N (space group P63/mmc), +4.5% uniaxial strain along [11-20]; DD-PBE0; calculated direct band gap: 14.55 eV; vs experiment: N2 (Pa-3): optical gap 8.5 eV (film, 6 K, VUV absorption)
Mg1 S1 Se1 Zn1 (space group Pmm2), at 0.5 GPa; DD-r2SCANH; calculated direct band gap: 3.807 eV
Ba1 Mo1 Se4 (space group I41/a); TASK; calculated direct band gap: 1.128 eV
B1 In1 N2 (space group P-4m2), +1.5% uniaxial strain along [001]; HSE06; calculated direct band gap: 1.864 eV
Be1 Li2 S4 Sn1 (space group I-4); r²SCAN; calculated direct band gap: 3.036 eV
Al5 As5 Ga1 Sb1 (space group P3m1), -3% biaxial strain in the (0001) plane; TASK; calculated direct band gap: 1.288 eV
Li1 Mg1 Na1 Te2 (space group I-4m2); LDA; calculated direct band gap: 1.704 eV
Cs2NaInI4 (space group P2/m), +3% biaxial strain in the (001) plane, other dimensions held; LDA; calculated direct band gap: 2.726 eV
As2 Br1 Cl1 Mg2 S4 (space group Cm); HSE06; calculated direct band gap: 2.167 eV; directionally averaged hole effective mass (harmonic mean): 1.929 m0; G_H: 18.30 GPa; Hill Young's modulus E_H: 43.26 GPa; Poisson's ratio (Voigt–Reuss–Hill average): 0.182; longitudinal acoustic velocity (polycrystalline average): 3.814 km s⁻¹
rhombohedral perovskite potassium niobate, +1% biaxial strain in the (10-10) plane; r²SCAN; calculated direct band gap: 3.510 eV
Rb3KTe2 (space group P-4m2); HSEsol; calculated direct band gap: 2.627 eV
Ca4 Cd1 Se6 Sr1 (space group C2/m), -2.4% biaxial strain in the (010) plane; r2SCAN+SOC; calculated direct band gap: 2.441 eV